{"compound": "Mg2Zn2S3Te", "space_group": "Amm2", "method": "r²SCAN", "cell volume per atom [Å3/atom]": 23.4}
{"compound": "Ba3Mg3Pd3Zn2Cd", "space_group": "No. 8", "method": "BEEF-vdW", "cell volume per atom [Å3/atom]": 28.0}
{"compound": "HfVGa", "space_group": "No. 129", "method": "WC", "density of states within about 0.2 eV of the Fermi energy [states/eV per atom]": 0.862}
{"compound": "TiW3", "space_group": "No. 123", "method": "r²SCAN", "cell volume per atom [Å3/atom]": 15.8}
{"compound": "YAgAl", "space_group": "No. 189", "method": "SevenNet-0 (machine-learned potential)", "minimum optical phonon frequency ω_min at the Γ point (imaginary modes negative) [cm^-1]": 66.46}
{"compound": "Cd2ZnSe3", "space_group": "No. 156", "method": "HISS+SOC", "calculated lowest direct bandgap [eV]": 1.836, "experiment": "Cd2ZnSe3 (alloy, P63mc): band gap 1.99 eV (295 K, photoluminescence)"}
{"compound": "α-B", "space_group": "R-3m", "system": "+1.2% biaxial strain in the (0001) plane", "method": "DFT-LDA", "cell volume per atom [Å3/atom]": 7.2, "experiment": "unstrained B (R-3m): volume 7.32 Å³/atom (diffraction)"}
{"compound": "Zn4SSe2Te", "space_group": "No. 25", "method": "DD-PBE0", "calculated lowest direct bandgap [eV]": 2.045}
{"compound": "MnRh", "space_group": "No. 221", "system": "+2.4% biaxial strain in the (110) plane, other dimensions held", "method": "HSE", "density of states within about 0.2 eV of the Fermi energy [states/eV per atom]": 0.379, "spin polarization near E_F [%]": -20.05, "maximum spin magnetic moment on a single atom [μB]": 4.358, "energy relative to the unstrained structure [meV/atom]": 17.60, "⟨σ_∥⟩ (tension positive) [GPa]": 7.349, "experiment": "unstrained MnRh (tetragonal CuAu (L1_0) type, P4/mmm): ordered moment 2.3 μB (for Mn, 77 K, neutron diffraction)"}
{"compound": "MnPd5P", "space_group": "No. 123", "system": "on the lattice of MnNi5P", "method": "HSE12", "density of states within about 0.2 eV of the Fermi energy [states/eV per atom]": 0.158, "spin polarization near E_F [%]": 40.10, "maximum spin magnetic moment on a single atom [μB]": 4.266}
{"compound": "Hf3PtS7Te", "space_group": "No. 160", "method": "r²SCAN+rVV10", "cell volume per atom [Å3/atom]": 22.8}
{"compound": "Mg2ScAg", "space_group": "No. 99", "method": "r²SCAN", "300 K lattice-scattering resistivity in the basal plane [uOhm cm]": 15.35, "ρ_ph(300 K) along c [uOhm cm]": 15.84, "λ_e-ph": 0.277, "average distance an electron travels between collisions at 300 K [nm]": 9.518}
{"compound": "Sc3S2", "space_group": "No. 166", "method": "r²SCAN", "minimum optical phonon frequency ω_min at the Γ point (imaginary modes negative) [cm^-1]": 135.7}
{"compound": "In3NAsSb", "space_group": "No. 156", "system": "+1% uniaxial strain along [1-100]", "method": "r²SCAN", "remark": "doubtful", "λ_e-ph": 0.342, "average distance an electron travels between collisions at 300 K [nm]": 6.691}
{"compound": "K2NiF4-type calcium orthosilicate", "space_group": "No. 139", "method": "HSE12", "calculated bandgap energy [eV]": 6.68}
{"compound": "FrScSe2", "space_group": "No. 194", "method": "PET-MAD-S 1.6 (machine-learned potential)", "minimum optical phonon frequency ω_min at the Γ point (imaginary modes negative) [cm^-1]": 30.71}